Simulation summary

| Crystal | Space group | System | experiment | Theory | Remark | Calculated Eg [eV] |
|---|---|---|---|---|---|---|
| monoclinic Cd4SSe3 | Cm, no. 8 | - | - | PBE+D3 | - | 0.75 |
| 10H-SZn | P6_3mc, no. 186 | -3% uniaxial strain parallel to [1-100] | unstrained SZn (β, F-43m): band gap = 3.6 eV (0 K) | HSE06@PBE | - | 3.34 |
| monoclinic MoS2Se2W | Pm, no. 6 | -1.5% isotropic strain within the (001) plane | MoS2Se2W (alloy, P63/mmc): optical gap = 1.74 eV (nanostructure, UV-Vis absorbance) | GGA-PBEsol | - | 0.75 |
| Al3As2Sb | P3m1 | - | - | GW (G0W0@PBE) | - | 1.38 |
| hexagonal LiRbTe2 | P6_3/mmc, no. 194 | - | - | GGA-PBE | doubtful: the gap is so narrow that the bands may be crossed or inverted | 0.02 |
| KNbO3 | Amm2 | - | - | DFT-LDA | - | 1.58 |
| trigonal InO3Y | P3m1, no. 156 | keeping the LaYO3 lattice | unstrained InO3Y (P63cm): band gap = 3.8 eV (powder, diffuse reflectance edge) | HSE06@PBE | - | 2.36 |
| trigonal HfS6TaV | P3m1, no. 156 | -2% uniaxial strain parallel to [1-100] | - | PBE+D3(BJ) | - | 0.00 |
| TaNbRu2 | P4/mmm | +2.25% biaxial strain in the (001) plane | - | GGA-PBE | - | 0.00 |
| rhombohedral BiLiO3 | R-3c, no. 167 | - | BiLiO3 (Pccn): optical gap = 1.8 eV (diffuse reflectance) | HSE06@PBE | - | 1.49 |
| tetragonal AsGa2InP2 | I-4m2, no. 119 | - | - | WC | - | 0.39 |
| orthorhombic GeSn | Imm2, no. 44 | ε = +3.6% along [010], all other strain components zero | - | LAK | - | 0.00 |
| La3YAl4O12 | Im-3m | - | - | HSE06@PBE | - | 5.05 |
| monoclinic GePt2Si | P2_1/m, no. 11 | - | - | MS2 | - | 0.00 |
| rhombohedral CoCu3N | R3m, no. 160 | - | - | GGA-PBE | - | 0.00 |
| GeBiSbTe4 | - | sheet, +1% biaxial strain in its plane | - | HSE06@PBE | - | 0.70 |
| monoclinic Bi2F8InTl | Cm, no. 8 | ε = +1% along [100], all other strain components zero | - | HSE06@PBE | - | 4.32 |
| hexagonal AgCo | P-6m2, no. 187 | - | - | SCAN | - | 0.00 |
| HfS2 | - | 2D form | - | DFT-LDA | - | 1.00 |
| orthorhombic O6Si2Ti | C222, no. 21 | - | - | LDA+U | - | 4.44 |
| monoclinic HfO8Ru2Ti | P2/m, no. 10 | ε = +2.4% along [100], all other strain components zero | - | GGA-PBEsol | - | 0.00 |
| cubic CdIn4O8Zn | F-43m, no. 216 | ε = +1.5% along [001], all other strain components zero | - | r²SCAN | - | 1.59 |
| tetragonal Ba2MnO6Ti | P4/mmm, no. 123 | keeping the Ba2ZrMnO6 lattice | - | HSE | - | 0.00 |
| W2TeMoO12 | Pmmm | at 3 GPa | - | DFT-LDA | doubtful: the gap is so narrow that the bands may be crossed or inverted | 0.14 |